DFT results

With r²SCAN, we obtain for the (010) facet of monoclinic Al<sub>3</sub>Ni [C2/m] (t<sub>film</sub> = 4.2 Å) a work function Φ of 4.5 eV.
Calculations on a neutral C vacancy in Hf4CN3 [Cmmm] (32-atom cell) with r²SCAN yield an average outward breathing displacement of the defect's nearest neighbours of 0.044 Å and a max. displacement of host atoms of 0.051 Å.
With LDA, we obtain for monoclinic IrNiRu<sub>2</sub>Si<sub>8</sub> [P2/m] (remark: doubtful: it includes the strain energy of another functional's geometry) an enthalpy of formation of -0.4 eV per atom.
With MACE-MPA-0 (machine-learned potential), we obtain for monoclinic AlAs<sub>2</sub>Ga<sub>2</sub>In<sub>2</sub>Sb<sub>3</sub> [Cm] a bulk modulus B<sub>0</sub> of 48 GPa.
Calculations on the (100) facet of monoclinic As<sub>2</sub>Ga<sub>3</sub>Sb [C2] (t<sub>film</sub> = 12.4 Å) with PW91 yield an electron affinity (EA) of 3.9 eV.
Calculations on P<sub>S</sub> in zinc-blende CaS (1 of 16 replaced) with WC yield a net spin magnetization integrated over the cell of 1 μB and a maximum local spin moment of 0.261 μB.
With LDA, we obtain for N substituting for O (site 2 of 3) in In2Si2O7 [C2/m] (4.76% N) a net spin magnetization integrated over the cell of 1 μB and a maximum local spin moment of 0.447 μB.
Experiment gives HfO2 (phase not stated) an electron affinity of 2.5 eV. Calculations on the (100) facet of t-HfO<sub>2</sub> (t<sub>film</sub> = 8.9 Å) with LDA yield an electron affinity (EA) of 2.1 eV.
With MACE-MPA-0+D3(BJ) (machine-learned potential), we obtain for neutral Va<sub>O</sub> in stishovite (O<sub>2</sub>Si) (24-atom host supercell, Si-rich regime) a ΔE<sub>f</sub> of 3.6 eV.
Measurements on the (001) surface of Mo (Im-3m) find a work function of 4.53 eV (bcc, single crystal, (001) face). With LDA, we obtain for the (001) facet of Mo (t<sub>film</sub> = 4.7 Å) a work function Φ of 4.4 eV.
With r2SCAN+D3(BJ)-ATM, we obtain for C substituting for N (site 1 of 2) in Sc5N4P [R-3m] (1 in 16) (remark: doubtful) an energy of substitution of 2.9 eV.
Calculations on trigonal CGe<sub>3</sub> [P3m1] with PBEsol yield a D(E) averaged from about 0.2 eV below to about 0.2 eV above E<sub>F</sub> of 0.201 states/eV per atom.
As measured, the (001) surface of TaC (Fm-3m) has a work function of 4.3 eV ((001) face, experiment quoted from Aizawa). With PBEsol, we obtain for the (001) surface of rock-salt TaC [Fm-3m] (11.1 Å film) a work function Φ of 3.7 eV.
With PBE, we obtain for the (110) facet of tetragonal PtTi<sub>2</sub>Zn [P4mm] (t<sub>film</sub> = 4.6 Å) a mean distance to the closest neighbouring atom of 2.597 Å, a film thickness measured between the outermost atomic centers of 3.014 Å and a shortest interatomic distance d<sub>min</sub> of 2.500 Å.
With RPBE, we obtain for the (11-20) facet of rhombohedral LaMg<sub>2</sub>O<sub>6</sub>Ta [R-3] (t<sub>film</sub> = 8.4 Å) a theoretical direct gap E<sub>g</sub>,dir of 3.568 eV.
Calculations on trigonal ordered Si<sub>0.5</sub>Ge<sub>0.5</sub> [P3m1] with PBE yield a V/N of 22 A^3/atom.
Calculations on the (100) facet of orthorhombic CoFeMn [Fmm2] (t<sub>film</sub> = 6.8 Å) with PBEsol (remark: doubtful) yield a D(E) averaged from about 0.2 eV below to about 0.2 eV above E<sub>F</sub> of 1.388 states/eV per atom, a spin polarisation of the electronic states near the Fermi level of -3.27 % and a maximum local spin moment of 3.673 μB.
With r²SCAN, we obtain for Sn2SiC [R3m] a V/N of 21 A^3/atom.
With PBEsol, we obtain for trigonal Ag<sub>2</sub>CdO<sub>4</sub>Ti [P-3m1] a D(E) averaged from about 0.4 eV below to about 0.4 eV above E<sub>F</sub> of 0.708 states/eV per atom.
Calculations on orthorhombic ordered Cd<sub>0.25</sub>Mg<sub>0.75</sub>O [Amm2] with MACE-MPA-0 (machine-learned potential) yield a V/N of 14 A^3/atom.
With PBEsol, we obtain for BaSrCaReS6 [I-4] (remark: doubtful: the cell and its end members may not have kept one structure) an excess enthalpy over a mechanical mixture of I4/m Ba<sub>2</sub>CaReS<sub>6</sub> and I4/m Sr<sub>2</sub>CaReS<sub>6</sub> of -2.343 meV per atom.
Calculations on trigonal BiGa<sub>2</sub>InSb<sub>2</sub> [P3m1] with PET-OMAD-S (machine-learned potential) (remark: without LO-TO splitting) yield a highest optical phonon frequency at Γ of 202 cm^-1.
Calculations on a sheet of Al₄Te₂SeS with LDA (remark: doubtful) yield an E<sub>vac</sub> − E<sub>VBM</sub> of 5.2 eV.
Calculations on the (100) facet of orthorhombic NiSi<sub>2</sub>Zr [Pmn2<sub>1</sub>] (t<sub>film</sub> = 7.7 Å) with LDA yield a D(E) averaged from about 0.2 eV below to about 0.2 eV above E<sub>F</sub> of 0.328 states/eV per atom.
Calculations on Al<sub>Ge</sub> in hexagonal CaGaGe [P6<sub>3</sub>/mmc] (1 of 12 replaced) with SevenNet-l3i5 (machine-learned potential) yield an energy of substitution of 0.5 eV.
With r²SCAN, we obtain for monoclinic ordered Sn<sub>0.2</sub>Si<sub>0.1</sub>Ge<sub>0.7</sub> [Cm] a ρ of 5.186 g/cm³, a mean distance to the closest neighbouring atom of 2.476 Å, a cell length a of 13.67 Å, a cell parameter along the b axis of 4.119 Å, a c lattice constant of 10.10 Å and a lattice angle β of the conventional cell of 119.4 deg.
Calculations on a neutral Ge interstitial in Ge3Si5 [R3m] (32-atom cell, Si-rich) with revPBE (remark: doubtful: it includes the strain energy of another functional's geometry) yield a ΔE<sub>f</sub> of 3.7 eV.
Calculations on the (100) surface of NaNO2 [Imm2] (3.5 Å film) with PBE+D2 yield an E<sub>vac</sub> − E<sub>VBM</sub> of 5.7 eV.
With LDA, we obtain for trigonal CGePbTe [P3m1] a theoretical band-gap energy of 0.0 eV.
With PET-OMat-S (machine-learned potential), we obtain for the (10-11) facet of rhombohedral Co<sub>6</sub>Ir [R-3] (t<sub>film</sub> = 12.5 Å) a surface energy γ of 2.5 J m-2.
With PBEsol, we obtain for a sheet of B3P2N (remark: doubtful: the cell and its end members may not have kept one structure) an alloy formation energy referenced to the corresponding BN and BP sheets of 151.2 meV per atom.
Calculations on neutral Va<sub>K</sub> in orthorhombic Hg<sub>2</sub>K [Imma] (24-atom host supercell, K-rich regime) with PBEsol yield a ΔE<sub>f</sub> of 1.3 eV.